DFT results

We ran LDA on AuScI4 (C2/m) (at 3 GPa) (remark: doubtful: the gap is so narrow that the bands may be crossed or inverted) and found that its calculated band gap is 0.06 eV.
When ScAlN₂O₈ (C2) (with the lattice vectors of GaAlN₂O₈) is calculated with B3LYP, the calculated smallest direct gap is 6.170 eV.
When Lu₂InGaO₆ (P3̄m1) is calculated with PBE, the energy of formation is -2.42 eV per atom.
When AuHgPb₈ (C222) is calculated with r2SCAN (remark: doubtful), the density of states at the Fermi level is 0.412 states/eV per atom.
We ran r2SCAN on GaPO₄ (I4̄) and found that its shear modulus (Hill average) is 19.93 GPa, its Young's modulus (Hill average) is 47.67 GPa, its elastic constant C11 is 59.52 GPa, its elastic constant C12 is -9.92 GPa and its elastic constant C13 is 22.79 GPa.
When ordered Sn₀.₅Ge₀.₅O₂ (Cmmm) (+1.2% uniaxial deformation along [010]) is calculated with PBEsol, the lattice constant a is 6.466 Å, the lattice constant b is 6.639 Å, the lattice constant c is 3.042 Å, the density is 6.493 g/cm³, the mean distance to the nearest neighbour is 1.935 Å and the shortest distance from Ge to its first shell of neighbours is 1.896 Å.
We ran PBE on fcc Ca (Fm3̄m) (at 4 gigapascals) (remark: doubtful) and found that its Drude plasma energy (mean over directions) is 3.010 eV and its resistivity times mean free path, ρλ (mean over directions) is 14.24 10⁻¹⁶ Ω m².
We ran PBE on V₂W₃C (P4₁32) and found that its largest spin moment on one atom is 0.000 μB.
When Mn₂FeSSe₂ (P3m1) is calculated with PBEsol, the density of states within about 0.2 eV of the Fermi level is 0.628 states/eV per atom, the spin polarisation near the Fermi level is -7.79 % and the largest spin moment on one atom is 3.687 μB.
When Ru2Ga3 (P63/mmc) is calculated with LAK (remark: doubtful: it includes the strain energy of another functional's geometry), the energy of formation is -0.09 eV per atom.
We ran PBE on ordered Ge₀.₄Sn₀.₆O₂ (Cmmm) and found that its calculated smallest direct gap is 0.683 eV.
We ran PBE+D3(BJ) on MgSO (R3) and found that its energy of formation is -1.57 eV per atom.
When TaC (F-43m) is calculated with PET-OMAD-S (machine-learned potential) (remark: without LO-TO splitting), the top optical phonon is 642 cm⁻¹.
When ordered AlP₀.₂₅As₀.₇₅ (Pmm2) is calculated with r2SCAN, the volume is 22.2 Å³ per atom.
When NiCu₂Al₃ (P4/mmm) is calculated with EAM (force field) (remark: doubtful: it relaxed to a cell whose proportions differ from the given one's by over 8%), the elastic constant C11 is 37.46 GPa, the elastic constant C12 is 79.12 GPa, the elastic constant C13 is 81.07 GPa, the elastic constant C33 is 154.9 GPa and the elastic constant C44 is 41.12 GPa.
We ran PBE on SnPbHf₂O₆ (Amm2) and found that its hole mass (harmonic mean over directions) is 0.627 m_e.
When a sheet of MoS2 is calculated with HSE06@PBE (remark: doubtful: the step to a band edge, which was taken from another method's bands, may not hold here), the electron affinity is 3.65 eV.
When PtSeTe (P3m1) is calculated with PBE+D3(BJ), the energy of formation is -0.38 eV per atom.
When InScO₃ (R3̄c) is calculated with PBEsol, the volume is 12.3 Å³ per atom.
When SrTlMnO₄ (P2₁2₁2₁) is calculated with PBE+U, the volume is 16.3 Å³ per atom.
We ran PBE+D3(BJ) on SrAu₂ (P6/mmm) (-1.5% biaxial strain in (0001), no Poisson relaxation) (remark: without LO-TO splitting) and found that its top optical phonon is 142 cm⁻¹.
Experimentally, SnO2 (P42/mnm) has a volume of 11.91 Å³/atom (diffraction). When SnO₂ (P4₂/nmc) is calculated with revPBE, the volume is 12.2 Å³ per atom.
We ran PBEsol on a two-dimensional (2D) nanosheet of TaS₂ (biaxial strain ε∥ = +1.2%) and found that its mean distance to the nearest neighbour is 2.470 Å, its height between the outermost atoms is 3.092 Å, its shortest distance from S to its first shell of neighbours is 2.470 Å and its longest distance from S to its first shell of neighbours is 2.470 Å.
When Sn₂SO₃ (R3̄m) is calculated with HSE06, the calculated smallest direct gap is 3.122 eV.
We ran PBEsol on ordered Hf₀.₂₅Zr₀.₇₅N (Cmmm) and found that its density of states within about 0.2 eV of the Fermi level is 0.322 states/eV per atom.
We ran PBE on MgCd₂Zn₂O₅ (C2/m) (-2.25% uniaxial deformation along [100]) and found that its longest distance from Zn to its first shell of neighbours is 2.359 Å and its mean transverse strain is 0.844 %.
We ran PBE+D3(BJ) on LiInO₂ (P4/nmm) (ε_biax = -1.5% in the (001) plane) and found that its strain normal to the (001) plane is 1.010 %.
When BaCdPF (P4/nmm) (ε_biax = +1.5% in the (001) plane) is calculated with LDA, the lowest optical phonon at the zone centre (negative if imaginary) is 61.23 cm⁻¹.
We ran PET-OMAD-S (machine-learned potential) on ordered In₀.₅Ga₀.₅As (P3m1) and found that its volume is 25.5 Å³ per atom.
When ordered Sn₀.₇₅Ge₀.₂₅O₂ (C2/m) (ε_biax = +1.5% in the (001) plane) is calculated with PBEsol, the volume is 11.6 Å³ per atom.
Measurements on In0.5Ga1.5O3 (alloy, monoclinic beta-Ga2O3 type (dominant), C2/m) find a band gap of 4.55 eV (film). When ordered In₀.₅Ga₁.₅O₃ (Cm) is calculated with PBE, the calculated band gap is 1.72 eV.
When 2H-Si₀.₅Ge₀.₅ (+1.2% uniaxial deformation along [112̄0]) is calculated with PET-OMAD-S (machine-learned potential), the volume is 21.3 Å³ per atom.